We ran DFT (PBEsol) on cubic Laves phase lanthanum dialuminide and found that its atomic volume is 21.8 Å^3/atom.

When tetragonal Rb3VO8 [#121] is calculated with DFT (PBEsol), the bulk modulus B0 is 34 GPa.

We ran GW (G0W0@PBEsol) on B1 zinc(II) oxide and found that its calculated minimum direct band gap is 3.479 eV. In experiments on ZnO (adamantine, P63mc), the band gap is 3.3 eV (300 K).

We ran LDA (VWN) on Zr3Hf [Pm-3m] and found that its electronic density of states near the Fermi level (within about 0.2 eV) is 1.409 states/eV per atom and its Fermi velocity averaged over the Fermi surface is 4.658 10⁵ m/s.

When rock-salt ScSb [Fm-3m] is calculated with DFT (PBEsol), the atomic volume is 24.5 Å^3/atom. Experiment gives it a volume of 25.14 Å³/atom (diffraction).

When rhombohedral Ba2NH (barium nitride hydride) [#166] (+1% equibiaxial strain in (0001)) is calculated with DFT (PBEsol), the Voigt–Reuss–Hill shear modulus is 21.05 GPa, the Hill Young's modulus EH is 52.62 GPa, the C11 is 72.61 GPa, the C12 is 23.43 GPa and the C13 is 19.28 GPa.

We ran PET-MAD-S 1.6 (machine-learned potential) on Heusler LiPd2Ge [Fm-3m] and found that its lowest zone-centre optic mode frequency (negative when imaginary) is 118.4 cm-1.

We ran PET-OMAD-S (machine-learned potential) on LaZn [Pm-3m] and found that its atomic volume is 24.9 Å^3/atom. As measured, it has a volume of 26.37 Å³/atom (diffraction).

When MAX-phase Ti2CGe (+1.5% uniaxial strain parallel to [0001]) is calculated with DFT (PBEsol), the strain energy is 2.170 meV per atom and the tension-positive uniaxial stress is 3.692 GPa.

We ran DFT (PBEsol) on rutile stannic oxide [#136] (-1% uniaxial strain parallel to [001]) and found that its a-axis lattice constant is 4.791 angstrom, its c lattice constant is 3.184 angstrom, its density ρ is 6.848 g/cc, its mean nearest-neighbor separation is 2.065 angstrom, its shortest O nearest-neighbour distance is 2.065 angstrom and its longest O bond length in the first coordination shell is 2.072 angstrom. Experiment gives unstrained SnO2 (P42/mnm) a = 4.738, c = 3.187 Å (diffraction). Experiment gives unstrained SnO2 (tetragonal, P42/mnm) a density of 6.9 g/cm³.

When tetragonal potassium hydrogen difluoride is calculated with GW (G0W0@PBE), the calculated band gap is 11.24 eV.

When matlockite-type PbFBr is calculated with DFT (PBEsol), the Voigt–Reuss–Hill shear modulus is 19.01 GPa, the Hill Young's modulus EH is 50.37 GPa, the C11 is 80.53 GPa, the C12 is 43.88 GPa and the C13 is 39.45 GPa.